- SnSi9 (R3m): MACE-MPA-0 (machine-learned potential) formation energy 0.06 eV/atom
- cubic CaRuO3: GGA-PBE elastic constant C44 48.32 GPa, largest spin moment on one atom 1.076 μB, Poisson's ratio (Hill average) 0.322, longitudinal speed of sound in a polycrystal 6.977 km/s, transverse speed of sound in a polycrystal 3.576 km/s, elastic Debye temperature 520.2 K; vs expt.: CaRuO3 (orthorhombic distorted perovskite, Pnma): Debye temperature 370 K (ceramic, calorimetric, from T^3 term, 3-10 K, thermal-relaxation calorimetry)
- TlAlAs2 (P4/mmm), at 3 GPa: revPBE lowest optical phonon at the zone centre (negative if imaginary) 39.68 cm⁻¹
- cubic Mo (No. 229), P = 4 GPa: DFT-LDA theoretical band gap 0.00 eV; vs expt.: Mo (Im-3m) at ambient pressure: band gap 0 eV (a metal, no gap)
- orthorhombic TiVO4 (No. 47), -0.5% (001) biaxial strain: GGA-PBEsol net magnetic moment 0.17 μB/atom
- rhombohedral ordered KCl0.5Br0.5 (No. 166): DFT-LDA volume 30.0 Å³/atom
- trigonal FeCo8Ni (No. 156): GGA-PBEsol formation energy 0.02 eV/atom
- trigonal Ga3B3N5Sb (No. 156): r2SCAN+rVV10 volume 10.6 Å³/atom
- CdCl2, 2D sheet, uniaxial strain of +3% in the sheet plane, transverse to the shortest primitive vector: SevenNet-0+D3(BJ) (machine-learned potential) energy relative to the unstrained cell 2.878 meV/atom, uniaxial stress, positive in tension 0.700 N/m
- orthorhombic BaFe2P4 (No. 70): GGA-PBE formation energy -0.62 eV/atom
- monoclinic FeCoGeSi (No. 4), (001) in-plane biaxial strain of +1.5%, no out-of-plane cell relaxation: GGA-PBE largest spin moment on one atom 0.821 μB, energy relative to the unstrained cell 6.556 meV/atom, mean in-plane stress, positive in tension 5.715 GPa
- cubic Cs2FBr (No. 225): WC hole mass (harmonic mean over directions) 2.198 m_e
- orthorhombic CoNiCu2 (No. 44), -1.5% axial strain in the [001] direction: GGA-PBE density of states within about 0.2 eV of the Fermi level 0.971 states/eV per atom, mean Fermi velocity 2.615 10⁵ m/s, spin polarisation near the Fermi level -64.89 %, largest spin moment on one atom 1.592 μB
- shcherbinaite (V2O5): HSE06+D3(BJ) theoretical band gap 3.42 eV; vs expt.: optical gap 2.47 eV (orthorhombic alpha-V2O5, powder, UV-Vis absorption)
- cubic antiperovskite Ca3GeO: DFT-LDA volume 19.7 Å³/atom; vs expt.: volume 21.14 Å³/atom (diffraction)
- rhombohedral Na2Hf3Cl8 (No. 160): GLLB-SC theoretical smallest direct gap 1.050 eV